Computed values

aluminum (Al) [Fm-3m], cleavage along a (111) plane decorated with O interstitials, O at the cleaved surface after relaxation, O areal density 3.63 nm⁻², i.e. 1 per 4 in-plane primitive cells, uncharged cell, interlayer spacing 2.30 Å at the cut; DFT (r2SCAN); vacuum work function (of the face with O) 4.00 eV
CuAl (310) surface [C2/m], outer planes as cut: Cu/Cu/Al/Al at depths of 0.0/0.3/0.6/0.7 Å, axes: 12.1 × 4.1 × 6.9 Å; r2SCAN+rVV10//rev-vdW-DF2 (remark: not checked against measurements); vacuum work function 4.52 eV
PdAl [P213], (110) surface, outer planes as cut: AlPd/Pd/Pd/AlPd at depths of 0.0/0.7/1.0/1.7 Å; rev-vdW-DF2 (remark: not checked against measurements); vacuum work function 4.69 eV
dinickel silicide (Ni2Si) [Pnma], (111) facet, outer planes as cut: Si/Si/Ni2/Si at depths of 0.0/0.2/0.4/0.6 Å, axes: 5.0 × 3.7 × 7.0 Å; r2SCAN+rVV10//rev-vdW-DF2 (remark: not checked against measurements); vacuum work function 4.83 eV; vs measured: Ni2Si (Pnma): work function 4.94 eV
CoSi [P213], (301) surface, outer planes as cut: Si/Si/Si2/Co at depths of 0.0/0.1/0.3/0.6 Å; RPBE//rev-vdW-DF2 (remark: not checked against measurements); vacuum work function 4.61 eV; vs measured: CoSi (P213): work function 4.87 eV (polycrystal)
cobalt disilicide (CoSi2) [Fm-3m], (211) facet; RPBE//rev-vdW-DF2 (remark: not checked against measurements); vacuum work function 4.71 eV; vs measured: CoSi2 (Fm-3m): work function 4.4 eV (approximate mid-value of reported values)
scandium monosilicide (ScSi) [Cmcm], (010) facet, outer planes as cut: Sc/Si/Si/Sc at depths of 0.0/0.6/2.2/2.7 Å, axes: 4.0 × 9.9 × 3.7 Å; rev-vdW-DF2 (remark: not checked against measurements); vacuum work function 2.98 eV
RhSi [Pnma], (111) surface, outer planes as cut: Si/Rh/Si2/Rh at depths of 0.0/0.2/0.3/0.4 Å, axes: 5.6 × 3.1 × 6.4 Å; RPBE//rev-vdW-DF2 (remark: not checked against measurements); vacuum work function 4.50 eV
metallic rhodium (Rh) [Fm-3m], (111) facet, unreconstructed surface; r2SCAN+rVV10 on rescaled PBEsol geometries (remark: not checked against measurements); vacuum work function 5.23 eV; vs measured: work function 5.46 eV (single crystal, (111) face, recommended value from a review of measurements)
WAl5 [P6322], (10-10) surface, outer planes as cut: Al3W/Al4/Al3W/Al2 at depths of 0.0/1.4/2.9/4.2 Å; RPBE//rev-vdW-DF2 (remark: not checked against measurements); vacuum work function 4.02 eV
Rh2Si (102) surface [Pnma], outer planes as cut: Rh/Rh/Si/Si at depths of 0.0/0.5/0.7/0.9 Å, axes: 5.5 × 3.9 × 7.4 Å; r2SCAN+rVV10//rev-vdW-DF2 (remark: not checked against measurements); vacuum work function 4.82 eV
NiSi2, (331) surface, fluorite structure, unreconstructed, terrace ending in a whole Si-Ni-Si layer, vicinal to (111), third lowest-energy edge termination in PBEsol at midway chemical potentials, whose least coordinated atom is Si with 4 neighbours, with 1 more Si atom per period than the crystal and its terraces would have; DFT (PBEsol) (remark: not checked against measurements); vacuum work function 4.93 eV